MACE-MPA-0 (machine-learned potential) run on HgInAlTe4 (space group I-4, tetragonal), +1.2% uniaxial strain parallel to [110] finished: strain-induced change in total energy = 0.555 meV/atom, uniaxial normal stress (compression negative) = 0.412 GPa
hybrid DFT (HSE06) run on Al3PAs2 (space group P3m1, trigonal), at the lattice parameters of Ga3PAs2 finished: computed E_g^dir = 2.797 eV
DFT-PBEsol run on RbYOSe (space group Pmm2, orthorhombic), at the lattice parameters of RbLaOSe finished: mean nearest-neighbour (NN) spacing = 2.555 Å, average nearest-neighbor distance at the 2-coordinate Y site = 2.170 Å
r2SCAN+rVV10 run on ordered Sn0.25Ge0.75Te (space group C2/m, monoclinic) finished: computed E_g^dir = 0.221 eV
PET-MAD-S 1.6 (machine-learned potential) run on CaGa2 (space group P6/mmm, hexagonal), initially P-3m1 (remark: doubtful: it relaxed to a cell whose proportions differ from the given one's by over 8%) finished: energy per atom referenced to the R-3m structure = -174.6 meV/atom
SevenNet-l3i5+D3(BJ) (machine-learned potential) run on Li3N (space group P6/mmm), +1% biaxial strain in the (0001) plane finished: strain-induced change in total energy = 1.181 meV/atom, mean in-plane stress σ_∥ (positive = tensile) = 1.749 GPa
DFT (r2SCAN) run on ScFeBC (space group P4mm, tetragonal) finished: density of electronic states g(E) within roughly 0.2 eV on either side of the Fermi level = 0.439 states/eV per atom, spin polarization near E_F = -40.39 %, highest spin magnetic moment among all atomic sites = 1.855 Bohr magnetons
DFT (r2SCAN) run on Pb4SSeTe2 (space group Pmm2, orthorhombic), +1.6% equibiaxial strain in (010) finished: orientationally averaged effective hole mass (harmonic average) = 0.138 m₀
HSE06@PBE run on low quartz (SiO2), -2.4% equibiaxial strain in (0001) finished: computed electronic band gap = 7.81 eV; vs expt.: unstrained SiO2 (hexagonal, P3121): band gap 8.9 eV (direct)
DFT (r2SCAN) run on ZrPtS4 (space group P2/m, monoclinic), +0.75% equibiaxial strain in (100) finished: orientationally averaged effective hole mass (harmonic average) = 0.656 m₀
DFT-PBE run on Be2TaVP2 (space group P-6m2, hexagonal) finished: computed electronic band gap = 0.00 eV
MACE-MPA-0 (machine-learned potential) run on Sr2ScNbO6 (space group Amm2, orthorhombic) (remark: without LO-TO splitting) finished: highest phonon wavenumber at q = 0 (without LO–TO splitting) = 764 1/cm
DFT (LDA) run on YReOs2Si2 (space group Cmmm, orthorhombic), P = 6 GPa finished: density of electronic states g(E) within roughly 0.2 eV on either side of the Fermi level = 0.697 states/eV per atom
hybrid DFT (HSE06) run on cubic SrTiO3 finished: computed E_g^dir = 3.723 eV; vs expt.: smallest direct gap 3.75 eV (cubic perovskite, Γ-Γ)
DFT-PBEsol run on Nb3As (space group Pm-3n, cubic), strained +3.38% in shear between [001] and [110] finished: mean nearest-neighbour (NN) spacing = 2.610 Å, shortest bond length from As to its first coordination sphere = 2.816 Å, longest As bond length in the first coordination shell = 2.867 Å
DFT (LDA) run on TaVO5 (space group Pmm2, orthorhombic), strained +1.5% in shear between [010] and [001] finished: electron effective mass m* = 2.04 m₀
DFT (r2SCAN) run on EuPbS2 (space group R-3m, rhombohedral), -3% equibiaxial strain in (0001) finished: computed electronic band gap = 0.35 eV
DFT (r2SCAN) run on TiAlAs (space group Fdd2, orthorhombic) finished: lattice parameter a = 5.022 Å, b = 8.830 Å, unit-cell parameter c = 8.498 Å, D_calc = 5.280 g/cm³, mean nearest-neighbour (NN) spacing = 2.631 Å, shortest bond length from Ti to its first coordination sphere = 2.628 Å
DFT-PBEsol run on Li (space group Fm-3m) finished: bulk modulus B = 14 GPa; vs expt.: Li (Im-3m): bulk modulus 11.1 GPa (polycrystal, 295 K, ultrasonic pulse-echo)
DFT-PBE run on Ga2Ge2O7 (space group Fd-3m, cubic) finished: lowest optical phonon frequency at Γ (imaginary shown as negative) = -109.1 1/cm, birefringence Δn (n_e − n_o) = 0.000
DFT-PBEsol run on PtRuNi2Si4 (space group Pm, monoclinic) finished: density of electronic states g(E) within roughly 0.2 eV on either side of the Fermi level = 0.302 states/eV per atom
DFT-PBEsol run on NaLiO2 (space group P3m1) finished: D_calc = 2.472 g/cm³, mean nearest-neighbour (NN) spacing = 1.893 Å, lattice parameter a = 3.459 Å, unit-cell parameter c = 8.026 Å, mean first-shell distance at the O site = 1.546 Å
EAM (force field) run on FeCoPtNi (space group Pmmm, orthorhombic), -2% equibiaxial strain in (001) finished: strain-induced change in total energy = 4.263 meV/atom, mean in-plane stress σ_∥ (positive = tensile) = -3.127 GPa
DFT (r2SCAN) run on Na2Mg2CTe (space group Pmm2, orthorhombic) (remark: doubtful: it includes the strain energy of another functional's geometry) finished: ΔH_f = -0.05 eV atom⁻¹
WC run on WZ InP (remark: doubtful: it includes the strain energy of another functional's geometry) finished: energy per atom referenced to the R-3m structure = -95.53 meV/atom
RPBE run on NaSeH (space group Pbcm, orthorhombic) (remark: doubtful) finished: orientationally averaged effective hole mass (harmonic average) = 0.913 m₀
rSCAN run on LiCoO2 (space group P63mc) finished: atomic volume = 8.0 Å^3/atom; vs expt.: LiCoO2 (R-3m): volume 8.06 Å³/atom (diffraction)
DFT-PBEsol run on HfVS4 (space group P-6m2), spins ferromagnetic finished: density of electronic states g(E) within roughly 0.4 eV on either side of the Fermi level = 0.382 states/eV per atom, spin polarization near E_F = -18.57 %, highest spin magnetic moment among all atomic sites = 0.727 Bohr magnetons
SevenNet-0 (machine-learned potential) run on Mg4SnSiO8 (space group F-43m, cubic) finished: ΔH_f = -2.50 eV atom⁻¹
DFT-PBEsol run on NaLiNb2O6 (space group R3, rhombohedral), +2% equibiaxial strain in (0001) finished: orientationally averaged effective hole mass (harmonic average) = 3.017 m₀, strain-induced change in total energy = 5.023 meV/atom, mean in-plane stress σ_∥ (positive = tensile) = 3.774 GPa
DFT-PBE run on HgCd2O3 (space group Cm, monoclinic) finished: atomic volume = 17.6 Å^3/atom
DFT (LDA) run on HgCd2SeTe2 (space group I-4m2, tetragonal) finished: atomic volume = 30.9 Å^3/atom